LDA gives C8H8OS2 (P-1) (+1% biaxial strain in the (001) plane) a directionally averaged hole effective mass (harmonic mean) of 4.000 m_0.
HSE06+D3 gives TiBr2I2 (Cmmm) (+3.6% shear strain between [001] and [100]) (remark: doubtful) an electron effective mass m* of 0.67 m_0.
vdW-DF-cx gives niobium diselenide (NbSe$_2$) (P6$_3$/mmc) (+1.5% axial strain in the [1$\bar{1}$00] direction) a N(E) within ~0.4 eV of E$_F$ of 0.636 states/eV per atom.
PBEsol gives Fe2Pt (C2/m) (at 6 GPa) a lattice parameter along the a axis of 8.889 angstrom, a length of lattice vector b of 2.747 angstrom, a unit-cell edge length c of 6.553 angstrom, a density ρ of 13.62 g cm⁻³, a ⟨d$_{NN}$⟩ of 2.469 angstrom and a minimum distance from Fe to its nearest neighbors of 2.406 angstrom.
HSE06 predicts that YNbS$_4$ (I4$_1$/a) has a formation energy from the elements of -1.36 eV per atom.
RS-DDH predicts that Sr2NI (R-3m) has a calculated band gap E$_g$ of 3.21 eV.
r²SCAN gives trirutile-type manganese antimonate (remark: not the ground state) a N(E) within ~0.4 eV of E$_F$ of 0.123 states/eV per atom, a spin polarization P close to the Fermi level of 85.90 % and a highest spin moment of any atom of 4.437 Bohr magnetons. As measured, MnSb2O6 (P321) has an ordered moment of 4.12 μB (for Mn, 6 K, neutron powder diffraction).
vdW-DF gives Mg2Cd4Se5S (P1) a directionally averaged hole effective mass (harmonic mean) of 0.342 m_0.
HSE06 gives Y$_2$SiMoO$_8$ (I$\bar{4}$) a calculated minimum direct band gap of 3.991 eV.
r²SCAN gives titanium monosilicide (TiSi) (Cmmm) (+1.5% axial strain in the [001] direction) a softest optical mode frequency at q = 0 (negative if unstable) of 143.8 cm⁻¹.
PBEsol gives Ti3VFe4 (P4/mmm) a N(E) within ~0.2 eV of E$_F$ of 0.839 states/eV per atom.
r²SCAN gives Hf$_2$RhHg$_3$ (P4mm) a density ρ of 14.75 g cm⁻³, a ⟨d$_{NN}$⟩ of 2.895 angstrom, a lattice parameter along the a axis of 3.311 angstrom, a unit-cell edge length c of 10.90 angstrom and an avg. NN distance at the Hg site (10 neighbors) of 3.091 angstrom.
r²SCAN predicts that V2CoIrSi2 (P-4m2) (-2% uniaxial strain along [110]) has an atomic volume of 14.2 Å³ per atom.
PBEsol gives Ni$_4$CuIn (F$\bar{4}$3m) a N(E) within ~0.2 eV of E$_F$ of 0.956 states/eV per atom, an arithmetic mean of the Voigt and Reuss shear moduli of 59.75 GPa, a Hill Young's modulus E$_H$ of 161.4 GPa, a single-crystal elastic constant C11 of 247.2 GPa, a single-crystal elastic constant C12 of 146.2 GPa and a single-crystal elastic constant C44 of 66.84 GPa.
HSE06 gives YSeS (Cm) an atomic volume of 24.7 Å³ per atom.
MACE-MPA-0 (machine-learned potential) gives Mo$_5$V$_3$ (Cmmm) an atomic volume of 14.9 Å³ per atom.
PET-OMat-S (machine-learned potential) predicts that NbRuCoIr (F$\bar{4}$3m) has a formation energy from the elements of 0.11 eV per atom.
PBEsol predicts that WCo$_5$ (Cmmm) ((001) biaxial strain, ε = +1.2%) has a N(E) within ~0.2 eV of E$_F$ of 1.255 states/eV per atom, a spin polarization P close to the Fermi level of -28.66 %, a highest spin moment of any atom of 1.103 Bohr magnetons, a strain energy E$_s$ of 2.866 meV/atom and an average of the two in-plane principal stresses (tension taken as positive) of 3.493 GPa.
SevenNet-l3i5 (machine-learned potential) predicts that V$_5$W$_3$ (P4/mmm) has an arithmetic mean of the Voigt and Reuss shear moduli of 38.83 GPa, a Hill Young's modulus E$_H$ of 110.4 GPa, a single-crystal elastic constant C11 of 298.6 GPa, a single-crystal elastic constant C12 of 198.6 GPa, a single-crystal elastic constant C13 of 207.9 GPa and a single-crystal elastic constant C33 of 297.7 GPa.
mBEEF gives ZnPb$_4$S$_4$Se (R3m) a calculated minimum direct band gap of 1.168 eV.
PBEsol predicts that Ir$_2$CoAl$_3$ (P4/mmm) (remark: without LO-TO splitting) has a highest optical phonon frequency at Γ of 434 cm⁻¹.
LDA gives BaSb3 (P21/c) a formation energy from the elements of -0.48 eV per atom.
r²SCAN predicts that TaRuCo$_2$ (I4/mmm) ((001) biaxial strain, ε = +1.6%) has a N(E) within ~0.2 eV of E$_F$ of 0.763 states/eV per atom, a mean Fermi velocity ⟨v$_F$⟩ of 3.102 10⁵ m/s, a strain energy E$_s$ of 9.038 meV/atom and an average of the two in-plane principal stresses (tension taken as positive) of 7.082 GPa.
PBEsol gives CaP2GeO6 (R-3) (remark: doubtful: the cell's symmetry or starting geometry may have kept it from a lower structure) an atomic volume of 13.4 Å³ per atom.
HSE06 predicts that MnB$_2$GeO$_6$ (R$\bar{3}$) (↑↓↑↓ spin stacking of (10$\bar{1}$0) planes) has an atomic volume of 9.2 Å³ per atom.
LDA (VWN) predicts that Mn$_2$PtNi$_9$ (P4/mmm) has a total magnetic moment per atom of 0.82 μB/atom.
PBEsol predicts that Hf$_7$SiC$_2$N$_2$ (Pmm2) has an atomic volume of 15.2 Å³ per atom.
HLE17 predicts that α-tungsten hexachloride (under 4.5 GPa pressure) (remark: doubtful) has an electron effective mass m* of 1.10 m_0.
TPSS predicts that W2FeB2 (P4/mbm) has an atomic volume of 10.4 Å³ per atom.
HSE06+D3 predicts that germyl chloride (GeH$_3$Cl) (Cmc2$_1$) ((001) biaxial strain, ε = +1%) has an electron effective mass m* of 0.58 m_0.
r²SCAN+D3(BJ)-ATM predicts that Sc$_3$Hf$_2$N$_4$ (R$\bar{3}$m) (+1% axial strain along [0001] at fixed cross-section) has a N(E) within ~0.2 eV of E$_F$ of 0.314 states/eV per atom, a strain energy E$_s$ of 1.331 meV/atom and an axial stress under uniaxial loading (tensile positive) of 3.198 GPa.
EAM (force field) gives CoAgCu$_2$Al$_6$ (P3m1) an atomic volume of 16.5 Å³ per atom.